C2CaCu (#38) / vdW-DF3-opt1 / atomic volume: 12.7 Å^3/atom
AgPt2Si (C2/m) / r²SCAN / atomic volume: 15.7 Å^3/atom
InN2ZnZr4 (#187) / GGA-PBEsol / atomic volume: 16.5 Å^3/atom
InPd3 (#221) / MACE-MPA-0 (machine-learned potential) / atomic volume: 16.8 Å^3/atom
vacancy-ordered double perovskite rubidium hafnium chloride (#225) / mBEEF / atomic volume: 30.3 Å^3/atom
NaIn2I3 (Immm), -3% biaxial strain in the (010) plane / MACE-MPA-0 (machine-learned potential) / atomic volume: 39.3 Å^3/atom
tetragonal silver indium sulfide, -3% biaxial strain in the (001) plane / LDA / atomic volume: 23.0 Å^3/atom [lab value: unstrained AgInS2 (I-42d): volume 24.16 Å³/atom (diffraction)]
Pb4S3Se3Zn2 (#12) / r²SCAN / atomic volume: 26.5 Å^3/atom
FeHfS2 (#162) / GGA-PBEsol (remark: not the ground state) / atomic volume: 15.4 Å^3/atom
AuCu4Hf (#216), -1% biaxial strain in the (001) plane / HSE / atomic volume: 13.8 Å^3/atom
CsInBiH (P3m1) / PET-MAD-S 1.6 (machine-learned potential) / atomic volume: 33.2 Å^3/atom
CaGe (Cmcm), -3% biaxial strain in the (001) plane / HSE / atomic volume: 23.8 Å^3/atom
Co2Ni2SnY (#65) / HSE / atomic volume: 16.1 Å^3/atom
CsF6LiNi (#149) / HSE / atomic volume: 16.6 Å^3/atom
K2NbO6Sn (#225) / r²SCAN / atomic volume: 13.2 Å^3/atom
BaPd2Zn (#166) / r²SCAN / atomic volume: 23.4 Å^3/atom
AsB4N2P (#6), at 1.5 GPa / SevenNet-0 (machine-learned potential) (remark: doubtful: it relaxed to a cell whose proportions differ from the given one's by over 8%) / atomic volume: 8.8 Å^3/atom
Re3S3Se2Te (#8) / LDA / atomic volume: 18.9 Å^3/atom
CaMn2P2 (#139) / GGA-PBEsol / atomic volume: 14.3 Å^3/atom
B4Nb3Ta (#8) / r²SCAN / atomic volume: 11.4 Å^3/atom
CaMgO6Sn2 (#146) / LDA / atomic volume: 11.9 Å^3/atom
IrPTi (#189) / GGA-PBEsol / atomic volume: 13.7 Å^3/atom
Hg2Zn2Se3Te (R3m) / PET-OMAD-S (machine-learned potential) / atomic volume: 27.0 Å^3/atom
Pd7Ti (#225) / MS-B86bl / atomic volume: 14.8 Å^3/atom